C7H6CuIN4 (P-1): theory against experiment

Volume
- calculated, r²SCAN+rVV10: 11.5 Å³/atom
- expt.: 12.39 Å³/atom (293 K, diffraction)